First-principles data

Calculations on InGa2As3 (P3m1) (+0.8% biaxial strain in the (10-10) plane) with GFN1-xTB (tight binding) yield a total energy per atom referenced to zero strain of 0.968 meV per atom and a mean in-plane normal stress in the tension-positive convention of 0.804 GPa.

Calculations on ordered Ge0.125Si0.875C (P3m1, No. 156) with revPBE yield a computed electronic band gap of 1.89 eV.

Calculations on In2AlP2Sb (Imm2, No. 44) with PET-MAD-S 1.6+D3(BJ) (machine-learned potential) yield an atomic volume of 26.3 Å3/atom.

With PBE, we obtain for Ga2Ge2O7 (Fd-3m, No. 227) an atomic volume of 10.0 Å3/atom.

Measurements on unstrained Pd3Sn (Pm-3m) find a = 3.974 Å (polycrystal, powder XRD). With PBEsol, we obtain for L12 Pd3Sn (Pm-3m, No. 221) (+0.5% uniaxial strain parallel to [111]) an a of 3.979 Å, a theoretical density of 11.55 g/cm^3, an average nearest-neighbor distance of 2.807 Å, a shortest Pd nearest-neighbour distance of 2.807 Å, a d_max from Pd to its first coordination shell of 2.819 Å and an average lateral strain of -0.145 %.

Calculations on ordered W0.5Mo0.5O2 (Cm, No. 8) with rev-vdW-DF2 yield a harmonic average of the effective mass of holes over crystal directions of 0.473 m₀.

In experiments on Au (Fm-3m), the shear modulus is 27 GPa (fcc), the Young's modulus is 79 GPa (annealed), the C11 is 186 GPa (fcc, single crystal, 298 K) and the C12 is 164.5 GPa (single crystal). Calculations on Au with r2SCAN yield a density of states within about 0.2 eV of the Fermi energy of 0.271 states/eV per atom, an average Fermi velocity of 14.21 10⁵ m/s, a GH of 17.89 GPa, a VRH Young's modulus of 51.67 GPa, a C11 of 168.3 GPa and a C12 of 147.2 GPa.

Calculations on γ-Ge3N4 (Fd-3m, No. 227) with CHGNet 0.3.0 (machine-learned potential) yield an atomic volume of 10.3 Å3/atom.

With PBE, we obtain for Mg2TlInH6 (P4/mmm, No. 123) ((100)-plane biaxial strain: +3.6%, cell clamped out of plane) an electron band mass of 0.25 m₀.

Calculations on Ni2CuSn (Fm-3m) (+2.4% uniaxial strain along [111]) with PBEsol yield a density of states within about 0.2 eV of the Fermi energy of 0.559 states/eV per atom, an average Fermi velocity of 5.975 10⁵ m/s, a total energy per atom referenced to zero strain of 4.485 meV per atom and an axial stress under uniaxial loading (tensile positive) of 4.681 GPa.

In the lab, unstrained HfO2 (monoclinic, P21/c) shows a band gap of 5.7 eV. With HSE06@PBE, we obtain for rutile HfO2 (under biaxial strain of +1.2% in the (001) plane) a computed electronic band gap of 5.66 eV.

With SevenNet-0 (machine-learned potential), we obtain for Ba2ZrNbO6 (P4/mmm, No. 123) a C44 of 64.66 GPa.

Calculations on Hf4ZrCN4 (R3m) with PET-OMat-S (machine-learned potential) yield a GH of 145.0 GPa, a VRH Young's modulus of 362.1 GPa, a C11 of 428.6 GPa, a C12 of 139.3 GPa, a C13 of 156.9 GPa and a C33 of 398.0 GPa.

Calculations on TiSn3S3Se5 (P3m1, No. 156) (under biaxial strain of +1% in the (0001) plane) with PBE+D3(BJ) yield a total energy per atom referenced to zero strain of 1.856 meV per atom and a mean in-plane normal stress in the tension-positive convention of 1.284 GPa.

With PBE+D3, we obtain for SnGa4Te7 (P-3m1) (on the lattice of GeGa4Te7) a density of states within about 0.4 eV of the Fermi energy of 0.422 states/eV per atom.

Calculations on DyBi2O4Cl (P4/mmm, No. 123) with r2SCAN yield a maximum site-projected spin moment of 4.840 μ_B.